- VFeSb [Cmcm]: r2SCAN largest atomic moment 2.40 μB, magnetisation 0.00 T, size of the spin polarisation at Fermi level 0.0 %, lead of parallel spins over the best other order -85 meV per magnetic atom
- Ca7Fe2O10 [P-1]: r2SCAN+U largest atomic moment 3.81 μB, magnetisation 0.00 T, lead of parallel spins over the best other order -4 meV per magnetic atom
- La2Co5C3 [P4/mbm]: r2SCAN largest atomic moment 1.48 μB, magnetisation 0.40 T, size of the spin polarisation at Fermi level 39 %, lead of parallel spins over the best other order 27 meV per magnetic atom
- KBaUTe3 [C2/m]: PBE largest atomic moment 2.73 μB, magnetisation 0.15 T, size of the spin polarisation at Fermi level 100 %, lead of parallel spins over the best other order 1 meV per magnetic atom
- Gd2CSe [R-3m]: r2SCAN largest atomic moment 6.96 μB, magnetisation 0.00 T, size of the spin polarisation at Fermi level 0.0 %, lead of parallel spins over the best other order -2 meV per magnetic atom
- La2Cu2O5 [C2/c]: r2SCAN+rVV10 largest atomic moment 0.47 μB, magnetisation 0.00 T, lead of parallel spins over the best other order -68.4 meV per magnetic atom
- Cs3Fe2Cl9 [P63/mmc]: r2SCAN+U+rVV10 largest atomic moment 4.01 μB, magnetisation 0.00 T, lead of parallel spins over the best other order -5 meV per magnetic atom; vs experimental value: ordered moment 4.23 μB (hexagonal, for Fe, 1.6 K, powder neutron diffraction)
- KRh2S2 [I4/mmm]: PBE largest atomic moment 0.43 μB, magnetisation 0.13 T, size of the spin polarisation at Fermi level 34 %, lead of parallel spins over the best other order 0.0 meV per magnetic atom
- Rb9Cr2P4H5 [C2/m]: r2SCAN+rVV10 largest atomic moment 2.71 μB, magnetisation 0.00 T, size of the spin polarisation at Fermi level 0.0 %, lead of parallel spins over the best other order -71 meV per magnetic atom
- Rb3Mn2Cl7 [I4/mmm]: PBE largest atomic moment 4.27 μB, magnetisation 0.00 T, lead of parallel spins over the best other order -83 meV per magnetic atom; vs experimental value: ordered moment 4.3 μB (Sr3Ti2O7 type, for Mn, along c, precipitated from solution, neutron diffraction)
- Mn2TiReO6 [R3]: r2SCAN+U largest atomic moment 4.11 μB, magnetisation 0.73 T, lead of parallel spins over the best other order -144.1 meV per magnetic atom
- Na3Gd2Ir2O8 [P2]: r2SCAN largest atomic moment 6.82 μB, magnetisation 0.06 T
- Ti4Fe3CoH [I4mm]: r2SCAN largest atomic moment 1.71 μB, magnetisation 0.23 T, size of the spin polarisation at Fermi level 27 %, lead of parallel spins over the best other order 26 meV per magnetic atom
- ferric phosphate [P63]: r2SCAN+U largest atomic moment 3.85 μB, magnetisation 0.00 T, lead of parallel spins over the best other order -16 meV per magnetic atom; vs experimental value: FePO4 (Pnma): ordered moment 4.15 μB (for Fe, at 2 K, by neutron diffraction, on a powder)
- NaCrON [I212121]: r2SCAN+rVV10 largest atomic moment 1.66 μB, magnetisation 0.45 T, size of the spin polarisation at Fermi level 100 %, lead of parallel spins over the best other order 10 meV per magnetic atom
- EuRhAlH [P4/nmm]: r2SCAN largest atomic moment 6.52 μB, magnetisation 1.21 T, size of the spin polarisation at Fermi level 60 %, lead of parallel spins over the best other order 4 meV per magnetic atom
- MnCoPtSi [F-43m]: r2SCAN largest atomic moment 3.79 μB, magnetisation 1.34 T, size of the spin polarisation at Fermi level 99 %, lead of parallel spins over the best other order 59.5 meV per magnetic atom
- UMnAl [Imma]: r2SCAN largest atomic moment 2.94 μB
- BaFe2S3 [Amm2]: r2SCAN+rVV10 largest atomic moment 3.08 μB, magnetisation 0.00 T, lead of parallel spins over the best other order -205 meV per magnetic atom; vs experimental value: BaFe2S3 (orthorhombic Cmcm spin ladder): ordered moment 1.29 μB (for Fe, neutron diffraction)
- Cr2O3(AsO4) [P1]: r2SCAN+U (remark: the magnetic order is undecided) largest atomic moment 2.31 μB, magnetisation 0.25 T, lead of parallel spins over the best other order 1 meV per magnetic atom
- Gd2Co2Ru3Ga9 [I4/mmm]: r2SCAN largest atomic moment 7.08 μB, magnetisation 0.00 T, size of the spin polarisation at Fermi level 0.0 %
- Eu2WO2N2 [I4/mmm]: r2SCAN+rVV10 (remark: the magnetic order is undecided) largest atomic moment 6.49 μB, magnetisation 1.67 T, size of the spin polarisation at Fermi level 77 %, lead of parallel spins over the best other order 0.0 meV per magnetic atom
- B2 iron rhodium [Pm-3m]: r2SCAN largest atomic moment 3.43 μB, magnetisation 1.92 T, size of the spin polarisation at Fermi level 82 %, lead of parallel spins over the best other order 28 meV per magnetic atom; vs experimental value: ordered moment 3.3 μB (for Fe, in the antiferromagnetic phase, by neutron diffraction), saturation moment per atom 1.85 μB (CsCl-type, polycrystal, 52.0 at.% Rh; high-temperature ferromagnetic phase, extrapolated to 0 K, magnetization)
- BeNi2F9 [P1]: r2SCAN+U (remark: the magnetic order is undecided) largest atomic moment 1.00 μB, magnetisation 0.09 T, lead of parallel spins over the best other order 1 meV per magnetic atom
- cobalt(III) phosphate [Cmcm]: r2SCAN+U largest atomic moment 2.99 μB, magnetisation 0.00 T, lead of parallel spins over the best other order -31 meV per magnetic atom; vs experimental value: CoPO4 (Pnma): ordered moment 3.1 μB (for Co, neutron powder diffraction)
- RbNiI3 [P63/mmc]: r2SCAN+rVV10 largest atomic moment 1.34 μB, magnetisation 0.00 T, lead of parallel spins over the best other order -152 meV per magnetic atom
- Ba3Ni2F10 [Amm2]: r2SCAN largest atomic moment 1.69 μB, magnetisation 0.00 T, lead of parallel spins over the best other order -46 meV per magnetic atom
- AgFeCl6 [P-1]: r2SCAN+rVV10 largest atomic moment 3.96 μB, magnetisation 0.00 T, lead of parallel spins over the best other order -8 meV per magnetic atom
- MoSi2O5(AsO4) [Pc]: r2SCAN+U (remark: the magnetic order is undecided) largest atomic moment 0.42 μB, magnetisation 0.00 T, lead of parallel spins over the best other order -1 meV per magnetic atom
- CuNiBr3Cl [Pc]: r2SCAN+U+rVV10 largest atomic moment 1.64 μB, magnetisation 0.00 T, lead of parallel spins over the best other order -4 meV per magnetic atom
- MoCrP2 [P63/mmc]: r2SCAN largest atomic moment 2.51 μB, magnetisation 0.00 T, size of the spin polarisation at Fermi level 0.0 %, lead of parallel spins over the best other order -178 meV per magnetic atom
- Li5Ti3O8 [P2/m]: r2SCAN+U largest atomic moment 0.33 μB, magnetisation 0.00 T, lead of parallel spins over the best other order -7 meV per magnetic atom